Computed values

[SevenNet-0 (machine-learned potential)] indium orthotantalate [P2_1/c]: volume = 12.6 Å³ per atom; vs experiment: InTaO4 (P2/c): volume 11.98 Å³/atom (diffraction)
[rVV10] Zr3PtSe8 [P-3m1], under an applied pressure of 3 GPa (remark: without LO-TO splitting): highest zone-center phonon = 258 cm⁻¹
[r²SCANh] Ca2PdSe [R-3m]: calculated band gap = 0.91 eV
[HSE06] CsKCd2SPo2 [Cm], +1.2% biaxial strain in the (001) plane: lowest optical phonon at the zone centre (negative if imaginary) = 38.69 cm⁻¹